Calculated properties

Task: estimate the r2SCAN result for AlInSi2O7 in C2.
Answer: VRH shear modulus G 70.85 GPa, E_Hill 188.4 GPa, ω_max(Γ) of the simulation cell 1096 cm⁻¹, enthalpy of mixing ΔH_mix from the C2/m end members In2Si2O7 and Al2Si2O7 -7.256 meV/atom, VRH Poisson's ratio 0.329 and longitudinal sound speed in the polycrystalline material 7.969 km s⁻¹

Task: estimate the r2SCAN result for ordered Ta0.25Nb0.75N in Cmm2.
Answer: lattice parameter along the a axis 5.758 Å, b 5.898 Å, c lattice constant 5.107 Å, calculated density 9.875 g cm⁻³ and average nearest-neighbor distance 2.221 Å

Q: What does TASK give for Sr3SSe2 in Immm?
A: The calculated Eg is 3.78 eV.

Q: What does PBEsol give for WBiO4 in Pnc2?
A: The calculated Eg is 0.00 eV.

Q: What does SCAN give for ordered CsMg0.5Cd0.5As0.75P0.25 in Fmm2 (remark: doubtful: it includes the strain energy of another functional's geometry)?
A: The E_form is -0.65 eV atom⁻¹.

Task: estimate the PBEsol result for Cu2CdSiS4 in Pmn21.
Answer: atomic volume 18.7 Å^3/atom
Experiment gives Cu2CdSiS4 (Pmn21) a volume of 19.24 Å³/atom (diffraction).

Q: What does LDA give for MgGa3 in P4/mmm?
A: The atomic volume is 17.2 Å^3/atom.

Q: What does PBEsol give for MgZnPbSnS4 in P2/m (+1.2% uniaxial deformation along [010])?
A: The atomic volume is 20.7 Å^3/atom.

Q: What does rVV10 give for WNbS2Se2 in R3m?
A: The atomic volume is 20.6 Å^3/atom.

Task: estimate the r2SCAN result for ordered CuGeS0.5Te1.5 in R3m.
Answer: calculated Eg 0.00 eV

Q: What does PBEsol give for Ti2NbNi in P4/mmm?
A: The E_form is -0.19 eV atom⁻¹.

Task: estimate the PBEsol result for InGaAs2 in Pmc21.
Answer: min. optical phonon freq. at Γ (imag. as negative) 40.07 cm⁻¹, mean phonon thermal conductivity κph at a temperature of 300 K 14.45 W/mK and average lattice thermal conductivity of the isotopically pure crystal at 300 K 14.51 W/mK
When In0.5Ga0.5As (alloy, F-43m) is measured, the thermal conductivity is 0.05 W/(cm K) (polycrystal, lattice part, minimum of the alloy series).

Task: estimate the PBEsol result for NbFe4Au in F-43m.
Answer: magnetization M 1.04 μ_B/atom

Q: What does MACE-MPA-0+D3(BJ) (machine-learned potential) give for ordered YSc0.5In0.5N2 in Pmmm?
A: The atomic volume is 13.3 Å^3/atom.

Q: What does SevenNet-l3i5 (machine-learned potential) give for Ta3Ti2CN4 in P3m1?
A: The atomic volume is 10.7 Å^3/atom.

Q: What does PBEsol give for TaW2C2 in Immm (remark: without LO-TO splitting)?
A: The ω_max(Γ) is 717 cm⁻¹.